Calculated properties

Q: What does DFT-PBE give for CdV2P4O14 (P-1)?
A: The maximum spin magnetic moment on a single atom is 1.878 μB.

Q: What does DFT-PBE give for VFeB (Pmma)?
A: The maximum spin magnetic moment on a single atom is 0.910 μB.

Task: estimate the DFT-PBE result for V3Cr3B (Fd-3m).
Answer: maximum spin magnetic moment on a single atom 0.000 μB

Q: What does DFT-PBEsol give for TaRuO4 (P2_1/c)?
A: The maximum spin magnetic moment on a single atom is 0.465 μB.

Task: estimate the DFT-r2SCAN result for NiFe2IrO6 (P-1).
Answer: maximum spin magnetic moment on a single atom 4.000 μB

Q: What does DFT-PBE give for Na2NiO6 (R-3) (remark: doubtful)?
A: The maximum spin magnetic moment on a single atom is 0.582 μB.

Measurements on unstrained NaMnBi (P4/nmm) find an ordered moment of 4.5 μB (for Mn, give or take 0.1, at 16 K, by neutron diffraction).
Q: What does vdW-DF-cx give for NaMnBi (P4/nmm) (-0.75% biaxial strain in the (110) plane)?
A: The maximum spin magnetic moment on a single atom is 4.150 μB.

Task: estimate the r²SCAN+D3(BJ)-ATM result for Na4CuPdF8 (P-1) (+2.4% (001) biaxial strain).
Answer: maximum spin magnetic moment on a single atom 0.760 μB

Task: estimate the DFT-r2SCAN result for BaNb4V2O16 (Amm2).
Answer: maximum spin magnetic moment on a single atom 0.000 μB

Q: What does DFT-PBE give for Li5Ni9P7 (P-6)?
A: The maximum spin magnetic moment on a single atom is 0.000 μB.

Task: estimate the DFT-PBE result for EuPdPtAs2 (P4/nmm).
Answer: maximum spin magnetic moment on a single atom 6.496 μB

Q: What does PBE+U give for SrLa2Fe2O7 (I4mm)?
A: The maximum spin magnetic moment on a single atom is 4.190 μB.

Q: What does DFT-HSE06 give for an atomically thin sheet of Fe2AsI (in-plane uniaxial ε = -0.5%, ⊥ shortest lattice translation)?
A: The maximum spin magnetic moment on a single atom is 3.219 μB.

Task: estimate the TPSS result for Mn2SSe (C222) (+1.12% shear strain between [001] and [100]).
Answer: maximum spin magnetic moment on a single atom 4.095 μB

Q: What does DFT-PBE give for an atomically thin sheet of CrAsS4 (biaxially strained in plane by +1.5%) (remark: not the ground state)?
A: The maximum spin magnetic moment on a single atom is 3.158 μB.

Q: What does PBE+U give for EuCoGe2 (Immm)?
A: The maximum spin magnetic moment on a single atom is 6.720 μB.

Task: estimate the DFT-r2SCAN result for NaLiCo2O3 (P2_12_12_1).
Answer: maximum spin magnetic moment on a single atom 2.500 μB

When unstrained MnPSe3 (layered rhombohedral, R-3) is measured, the ordered moment is 4.666 μB (powder, for Mn, 15 K, neutron magnetic PDF).
Q: What does DFT (LDA) give for MnPSe3 (R-3) (+1.5% shear strain between [11-20] and [1-100])?
A: The maximum spin magnetic moment on a single atom is 4.506 μB.

Task: estimate the DFT-PBE result for an atomically thin sheet of VSSe.
Answer: maximum spin magnetic moment on a single atom 0.765 μB

Q: What does PBE+U give for CdFe2Al2O7 (C2/c)?
A: The maximum spin magnetic moment on a single atom is 4.200 μB.

Task: estimate the DFT-PBE result for Ni4Ga2AlB2 (P4/mmm).
Answer: maximum spin magnetic moment on a single atom 0.000 μB

Q: What does PBE+U give for Eu2BN2F (Pnma)?
A: The maximum spin magnetic moment on a single atom is 6.730 μB.

Q: What does DFT-r2SCAN give for MgCoGa3O7 (Cmme)?
A: The maximum spin magnetic moment on a single atom is 3.020 μB.

Task: estimate the DFT-PBE result for Lu4Ni2C5 (Pmm2).
Answer: maximum spin magnetic moment on a single atom 0.000 μB